First-principles data

rev-vdW-DF2 predicts that ordered W0.25Mo0.75STe (Pm) has a lattice parameter along the a axis of 5.762 Å, a b-axis lattice constant of 3.345 Å and a c lattice constant of 13.57 Å.
PBEsol gives a Ni-on-Fe substitution in FeCo (R-3m) (1 out of 16) a lattice parameter along the a axis of 2.491 Å, a c lattice constant of 12.07 Å, an average nearest-neighbor distance at the 12-coordinate dopant site of 2.460 Å and a volume change per atom of -0.314 %.
r2SCAN predicts that H substituting for N (site 4 of 4) in Ti3Mo5N8 (Pmm2) (12.5% H) has a lattice parameter along the a axis of 2.861 Å, a b-axis lattice constant of 11.17 Å, a c lattice constant of 4.944 Å, an average nearest-neighbor distance at the 6-coordinate dopant site of 2.206 Å and a volume change per atom of -0.021 %.
PBE predicts that Fe substituting for Ir in IrO2 (P42/mnm) (1 in 8) has a lattice parameter along the a axis of 4.518 Å, a c lattice constant of 3.153 Å, an average nearest-neighbor distance at the 6-coordinate dopant site of 1.936 Å and a volume change per atom of -2.103 %.
PBE gives orthorhombic nickel monogermanide (Pnma) a lattice parameter along the a axis of 5.401 Å, a b-axis lattice constant of 3.479 Å, a c lattice constant of 5.849 Å, a density ρ of 7.938 g/cm³, an average distance from each atom to its closest neighbor of 2.355 Å and a minimum atomic pair distance r_min of 2.355 Å. Experimentally, it has a = 5.381, b = 3.428, c = 5.811 Å (diffraction, on the paper's own axes).
rev-vdW-DF2 gives GeBi2Sb2Te7 (P3m1) a lattice parameter along the a axis of 4.350 Å and a c lattice constant of 23.66 Å.
LDA gives a Cl-on-O substitution (next to 1 Ti and 2 V) in VTiO4 (Pmn21) (Cl doping level: 12.5%) a lattice parameter along the a axis of 2.909 Å, a b-axis lattice constant of 9.397 Å, a c lattice constant of 4.703 Å, an average nearest-neighbor distance at the 3-coordinate dopant site of 2.412 Å and a volume change per atom of 8.965 %.
r2SCAN gives Mg3SSe2 (I-4m2) a lattice parameter along the a axis of 4.135 Å and a c lattice constant of 17.49 Å.
PBEsol predicts that a S-on-P substitution (next to 1 P) in CuPt-ordered In0.5Ga0.5P (R3m) (1 out of 14) has a lattice parameter along the a axis of 3.967 Å, a c lattice constant of 20.10 Å, a mean dopant–nearest-neighbour distance of 2.309 Å and a volume change per atom of 0.263 %.
r2SCAN predicts that a Ga-on-Al substitution (11-fold site) in Al3Pt2 (P-3m1) (1 out of 18) has a lattice parameter along the a axis of 4.206 Å, a c lattice constant of 5.199 Å, an average nearest-neighbor distance at the 11-coordinate dopant site of 2.811 Å and a volume change per atom of 0.119 %.
r2SCAN gives Au substituting for Cu in Cu2Al3 (P-3m1) (1 in 12) a lattice parameter along the a axis of 4.122 Å, a c lattice constant of 5.026 Å, an average nearest-neighbor distance at the 11-coordinate dopant site of 2.697 Å and a volume change per atom of 1.793 %.
LDA predicts that a N-on-O substitution in ZrOS (zirconium oxide sulfide) (P213) (N doping level: 12.5%) has a lattice parameter along the a axis of 5.646 Å, an average nearest-neighbor distance at the 3-coordinate dopant site of 2.046 Å and a volume change per atom of 0.126 %.
PBE gives a Te-on-Se substitution in a sheet of ordered InSe0.5S0.5 (1 out of 9) a lattice parameter along the a axis of 4.005 Å, an out-of-plane distance between the outermost atoms of 5.558 Å, an average nearest-neighbor distance at the 3-coordinate dopant site of 2.826 Å and a relative change in area per atom of 0.781 %.
PBEsol gives a Sb-on-Sn substitution (site 3 of 3) in ordered Sn0.75Ge0.25O2 (Pmmm) (1 out of 6) a lattice parameter along the a axis of 3.160 Å, a b-axis lattice constant of 6.677 Å, a c lattice constant of 6.695 Å, an average nearest-neighbor distance at the 6-coordinate dopant site of 2.040 Å and a volume change per atom of 1.826 %.
PBEsol gives an In-on-Si substitution (4-fold site) in NiCoSi4 (R-3m) (1 out of 16) a lattice parameter along the a axis of 3.809 Å, a c lattice constant of 18.71 Å, an average nearest-neighbor distance at the 4-coordinate dopant site of 2.446 Å and a volume change per atom of 3.216 %.
PBE predicts that Be3SrO4 (P-62c) has a lattice parameter along the a axis of 4.627 Å and a c lattice constant of 8.996 Å. Experiment gives it a = 4.596, c = 8.93 Å (diffraction).
r2SCAN+rVV10 gives a Si-on-Bi substitution (site 2 of 2) in GeBi4Te7 (P-3m1) (1 out of 12) a lattice parameter along the a axis of 4.333 Å, a c lattice constant of 24.18 Å, an average nearest-neighbor distance at the 6-coordinate dopant site of 2.985 Å and a volume change per atom of -1.623 %.
PBE predicts that a P-on-C substitution in Si5C (P3m1) (1 out of 4) has a lattice parameter along the a axis of 3.703 Å, a c lattice constant of 8.981 Å, an average nearest-neighbor distance at the 4-coordinate dopant site of 2.460 Å and a volume change per atom of 4.711 %.
PBE predicts that ordered Sc0.5Al0.5N (C2/m) has a lattice parameter along the a axis of 10.12 Å, a b-axis lattice constant of 3.048 Å, a c lattice constant of 5.317 Å, a density ρ of 4.106 g/cm³, an average distance from each atom to its closest neighbor of 2.107 Å and a β (conventional cell) of 99.47 degrees.
PBEsol gives a 2D sheet of SnO (tin(II) oxide) a lattice parameter along the a axis of 3.279 Å, a b-axis lattice constant of 4.545 Å, an average distance from each atom to its closest neighbor of 2.104 Å, an out-of-plane distance between the outermost atoms of 2.533 Å and a Sn–neighbour distance averaged over the 3 closest atoms of 2.117 Å.
rev-vdW-DF2 predicts that Mo2SeTe3 (P3m1) has a lattice parameter along the a axis of 3.475 Å and a c lattice constant of 13.79 Å.
PBEsol predicts that a P-on-Si substitution (site 2 of 5) in GeSi5 (Pmma) (1 out of 40) has a lattice parameter along the a axis of 3.870 Å, a b-axis lattice constant of 3.879 Å, a c lattice constant of 16.35 Å, an average nearest-neighbor distance at the 4-coordinate dopant site of 2.369 Å and a volume change per atom of -0.484 %.
PBE gives cubic GaKRb2F6 a lattice parameter along the a axis of 8.974 Å. In experiments on it, a = 8.807 Å (cubic Fm-3m).
r2SCAN gives a Zn-on-Al substitution in CuAl2 (P-3m1) (Zn doping level: 12.5%) a lattice parameter along the a axis of 2.804 Å, a c lattice constant of 6.221 Å, an average nearest-neighbor distance at the 12-coordinate dopant site of 2.738 Å and a volume change per atom of -0.913 %.
PBEsol predicts that Al substituting for Ge in rutile GeO2 (P42/mnm) (1 in 8) has a lattice parameter along the a axis of 4.426 Å, a c lattice constant of 2.880 Å, an average nearest-neighbor distance at the 6-coordinate dopant site of 1.897 Å and a volume change per atom of -0.235 %.
r2SCAN+D3(BJ) predicts that Bi3SbS2Te4 (Cm) has a lattice parameter along the a axis of 7.355 Å, a b-axis lattice constant of 4.246 Å and a c lattice constant of 20.13 Å.
rev-vdW-DF2 predicts that CoNiBr4 (P2/m) has a lattice parameter along the a axis of 6.045 Å, a b-axis lattice constant of 3.612 Å, a c lattice constant of 6.374 Å, a density ρ of 5.218 g/cm³, an average distance from each atom to its closest neighbor of 2.537 Å and a β (conventional cell) of 90.25 degrees.
PBEsol predicts that Fe3InC (Pm-3m) has a lattice parameter along the a axis of 3.814 Å.
r2SCAN predicts that an As-on-Ge substitution in ordered RuGe0.25Si0.75 (R3) (1 out of 4) has a lattice parameter along the a axis of 6.700 Å, a c lattice constant of 8.284 Å, an average nearest-neighbor distance at the 13-coordinate dopant site of 2.761 Å and a volume change per atom of 0.351 %.
r2SCAN predicts that Si substituting for In (site 1 of 2) in InGaAlSb3 (P1) (1 in 4) has a lattice parameter along the a axis of 4.432 Å, a b-axis lattice constant of 7.251 Å, a c lattice constant of 11.67 Å, an average nearest-neighbor distance at the 4-coordinate dopant site of 2.677 Å and a volume change per atom of -1.226 %.
r2SCAN+D3(BJ) predicts that a Bi-on-S substitution in ordered HfS0.5Se1.5 (P3m1) (1 out of 4) has a lattice parameter along the a axis of 3.719 Å, a c lattice constant of 12.55 Å, an average nearest-neighbor distance at the 3-coordinate dopant site of 2.992 Å and a volume change per atom of 2.784 %.
PBEsol predicts that a F-on-O substitution in ordered Mg0.5Zn0.5O (R-3m) (-1.5% biaxial strain in the (0001) plane (cubic {111}), 1 in 26 substituted) has a lattice parameter along the a axis of 2.962 Å, a c lattice constant of 14.90 Å, an average nearest-neighbor distance at the 6-coordinate dopant site of 2.232 Å and a volume change per atom of 1.085 %.